r2SCAN meta-GGA gives GaRhSe3 in R3m an ε_elec from r2SCAN of 12.17. r²SCAN+rVV10 predicts that Bi2Hg4TaO4F4 in P-1 (wavelength: 633, thickness: 10) has a smallest eigenvalue of the plasma frequency tensor of 0.02 eV, a principal plasma energy ratio ħω_p,mid/ħω_p,max of 0.99, a transparency bandwidth above the lowest plasmon energy of 0.00 eV, a reflectivity R(λ = 633 nm) of 46 %, a −ε′/ε″ (633 nm) of 1.06 and a CIE L* of 71. r²SCAN+rVV10 predicts that Li5Ir4F in P63/mmc has an enthalpy of formation of -0.8 eV per atom. r2SCAN meta-GGA gives Rh2TeO6 in P42/mnm a theoretical density of 7.27 g/cm³, a formation energy ΔE_cp relative to the most competing phases of 4 meV atom⁻¹ and a crystal binding energy relative to isolated atoms of 4.34 eV per atom. r2SCAN meta-GGA gives HgAs4 in P41212 a net magnetization of 0.0 μ_B/atom. Measurements on HgTe (F-43m) find a density of 8.17 g/cm³ and a cohesive energy of 1.6 eV per atom (298 K). r2SCAN meta-GGA gives cinnabar-type HgTe a theoretical density of 8.32 g/cm³, a formation energy ΔE_cp relative to the most competing phases of 34 meV atom⁻¹ and a crystal binding energy relative to isolated atoms of 1.53 eV per atom. r2SCAN meta-GGA predicts that ScPb3 in Pm-3m has a net magnetization of 0.0 μ_B/atom. r2SCAN meta-GGA predicts that Be2PdS3 in P-4m2 (temperature: 300) has a LTC in the direction of easiest heat flow at 300 K from the phonon Boltzmann equation at the r2SCAN level of 60.56 W/m-K, a direction-averaged phonon thermal conductivity of the isotopically pure crystal at 300 K from the Boltzmann transport equation with r2SCAN of 49.53 W/m-K, a r2SCAN BTE 4ph share of heat-carrying phonon scattering at T = 300 K of 5.0 %, a MFP below which phonons contribute 50% of κ_lat at 300 K (r²SCAN, BTE) of 106.6 nm, a κ_L along a at 300 K (BTE, r2SCAN) of 60.56 W/m-K and a lattice thermal conductivity along the b axis at 300 K (BTE, r2SCAN) of 60.56 W/m-K. r2SCAN meta-GGA gives Zr2NiOsSb2 in P-4m2 a shear modulus G of 76 GPa and a Young's modulus (Y) of 194 GPa. r2SCAN meta-GGA predicts that BeSb2 in P41212 has a shear modulus G of 34 GPa and a Young's modulus (Y) of 83 GPa. r²SCAN+rVV10 gives Cs3AlBi2 in P21/c a LTC in the direction of easiest heat flow at 300 K from the phonon Boltzmann equation at the r2SCAN level of 0.19 W/m-K. r2SCAN meta-GGA gives the CdTe2 (210) surface in Pa-3 a specific surface energy of 0.3 J m-2. phonons at Γ and the response to a field (r²SCAN) gives AuAlSnTe4 in I-4 (temperature: 600, bands: hse06, carriers: holes, doping: 19) a zero-frequency dielectric constant ε(0) given to AMSET of 14.1 and an effective polar-mode energy E_po of 15 meV. r2SCAN meta-GGA predicts that Ra2ThPt2Au4 in P-3m1 has a theoretical VBM–CBM gap of 0.0 eV. the Boltzmann equation for a metal (r²SCAN, scaled by Ziman's formula, with PBEsol's spin-orbit correction) predicts that TiW3B4 in Pmm2 (spin-orbit: if heavy) has a phonon-limited resistivity at 77 K from the Ziman formula (r2SCAN, including any spin-orbit correction) of 1.81 uOhm cm. r²SCAN+rVV10 predicts that Zn7Al2(Br2)2(OH)14Cl2F4 in P-1 has an enthalpy of formation of -1.6 eV per atom. r²SCAN+rVV10 gives Tl2ScInS4 in P-3m1 a net magnetization of 0.0 μ_B/atom. PBEsol, with the gap widened to HSE06's predicts that cubic Th3P4-type Ti3N4 (carriers: holes) has an electronic part of the relative permittivity after widening the bandgap to that of HSE06 of 16.1 and a total (electronic + ionic) dielectric constant with the gap shifted to that of HSE06 of 70.4. HSE06 with spin-orbit coupling where it matters, averaged at 300 K, over all directions predicts that ZrNF in P21/m has a HSE06 mean hole effective mass m_h* of 0.76 m_e. r2SCAN meta-GGA predicts that the Zn2CoMn9N12 (10-10) surface in P-3m1 has a specific surface energy of 1.9 J m-2. r2SCAN meta-GGA predicts that Cd2ZnInGaAs2Se2S in Cm has an enthalpy of formation of -0.6 eV per atom. HSE06 hybrid DFT predicts that Be4SeO7 in F-43m (temperature: 300) has a lattice thermal conductivity along the c axis at 300 K (BTE, HSE06) of 61.73 W/m-K. a fit to the RPA's screening (on r²SCAN's bands) predicts that 4H-ZnS has an inverse screening radius of 1.28 Å⁻¹. Measurements on KSiH3 (Pnma) find a volume of 16.26 Å³/atom (diffraction). r2SCAN meta-GGA gives β-KSiH3 in Pnma a mean atomic volume of 16 Å3/atom. r2SCAN meta-GGA gives the Ca3NdCu2Al2O10 (100) surface in P21 a WF of 5.4 eV. r²SCAN, Reuss's bound at 300 K predicts that Mg7Be5Si6O24 in P1 has a bulk modulus (Reuss bound) at 300 K calculated with r²SCAN of 135.3 GPa. r2SCAN meta-GGA predicts that DyAlB4 in Pbam has a bulk elastic modulus of 185 GPa. Meep, on r²SCAN predicts that La2Pd10PtGa3Th4O10 in Cmcm (gap: HSE06, wavelength: 193, period: 100, width: 30, height: 150) has a wire-grid extinction ratio (ER) at λ = 193 nm of 48.1 dB and a wire-grid transmittance T at λ = 193 nm of 28 %. r2SCAN meta-GGA predicts that CaZnO2 in Pnma has a shear modulus G of 63.6 GPa and a Young's modulus (Y) of 160 GPa. HSE06 hybrid DFT gives In2Se3 in Cmc21 (carriers: electrons) a min[E_CB2(k) − E_CB1(k)] for k near the CBM (HSE06, up to 5 eV) of 0.30 eV and a limited electron density-of-states effective mass (HSE06) of 0.52 m_e. r2SCAN meta-GGA predicts that Li4VO4F in Cc has a LTC in the direction of easiest heat flow at 300 K from the phonon Boltzmann equation at the r2SCAN level of 6.70 W/m-K. r2SCAN meta-GGA predicts that the (100) surface of Hf2O(PO4)2 in Cmce has an ionization potential (IP) of 7.8 eV.